When Al2ZnO4 spinel (space group Fd-3m) (at the r2SCAN geometry) is calculated with PBEsol-1/2, the calculated E_gap is 6.5 eV.

When Ag5IO6 (space group R-3c) is calculated with GGA-PBEsol, the ΔH_f is -0.2 eV per atom.

We ran DFT-LDA on B2 TlCl and found that its second-order elastic constant C33 is 55.1 GPa, its second-order elastic constant C44 is 14.6 GPa and its second-order elastic constant C66 is 14.6 GPa. In experiments on TlCl (Pm-3m), the C44 is 7.6 GPa (single crystal).

We ran optB88-vdW on DyAs (space group Fm-3m) and found that its ΔH_f is -1.6 eV per atom. In experiments on it, the formation enthalpy is -78.1 kcal/mol (NaCl structure).

We ran DFT-LDA on NaLuS2 (space group R-3m) and found that its ΔH_f is -1.9 eV per atom.

We ran r²SCAN on stannite ZnCu2GeSe4 (space group I-42m) and found that its ΔH_f is -0.4 eV per atom.

We ran mTASK on In4(P2S6)3 (space group P21/c) (on the r2SCAN+rVV10 structure) and found that its calculated minimum direct energy gap is 3.09 eV.

We ran GGA-PBEsol on rock-salt RbCl (space group Fm-3m) and found that its mean atomic volume is 35 Å³ per atom. Experiment gives it a volume of 35.60 Å³/atom (diffraction).